Computed values

Within r2SCAN meta-GGA, RbCaVO4 (P21/m) is found to have a density of 3.26 g/cm³, an energy above competing phases of 12 meV/atom and a cohesive energy of 5.49 eV/atom. Ca4As2S (Fd-3m) was studied in r²SCAN+rVV10, where its depth of the self-trapped hole's level equals 0.46 eV and its hole self-trapping energy equals 0.11 eV. Within HSE06 hybrid DFT, NaCN2H (Pbcm) is found to have a computed least direct gap of 5.56 eV. Within r2SCAN meta-GGA, Ca3Ga3Al (Imm2) is found to have a bulk modulus of 37 GPa. Within r²SCAN+rVV10, a (001)-oriented Gd2BiO2 surface (I4/mmm) is found to have a surface energy of 1.23 J/m². Within r²SCAN+rVV10, YNiB4 (I4/mmm) is found to have an energy of formation of -0.64 eV per atom. The (100) surface of YCu2Ga3 (C2/m) was studied in r²SCAN+rVV10, where its work function equals 4.29 eV. Within r2SCAN meta-GGA, La2InN (P63/mmc) is found to have a bulk modulus of 61 GPa. Within r²SCAN+rVV10, V_{O}^0 in Ba3In2O6 (I4/mmm) is found to have a change of the net moment by a vacancy of 0.00 μB. Within r²SCAN+U, CdNiFe4O8 (R3m) is found to have a bulk modulus of 179 GPa. LiTi2Ir3 (P-3m1) was studied in r2SCAN meta-GGA, where its net moment equals 0.00 μB per atom. KAg2SbS4 (I-42m) was studied in HSEsol, where its volume equals 24.8 Å³ per atom. Experimentally, it has a volume of 25.01 Å³/atom (diffraction). Within r2SCAN meta-GGA, a (02-21)-oriented La3Au4 surface (R-3) is found to have a surface energy of 0.96 J/m². Within r2SCAN meta-GGA, the (110) surface of Fe14AlGe (Cmmm) is found to have a surface energy of 2.32 J/m². a (111)-oriented MnPd7 surface (Fm-3m) was studied in r2SCAN meta-GGA, where its adsorption energy of CO by r2SCAN equals -2.022 eV. Within r²SCAN+rVV10, Ce2BiTe (P4/mmm) is found to have an elongation of the equilibrium shape of 1.11, a flatness of the equilibrium shape of 1, a share of the equilibrium shape on its main form of face of 46 %, a mean surface energy of the equilibrium shape of 0.841 J/m², a formation energy of a 5 nm particle of -1.201 eV per atom and a sphericity of the equilibrium shape of 0.92.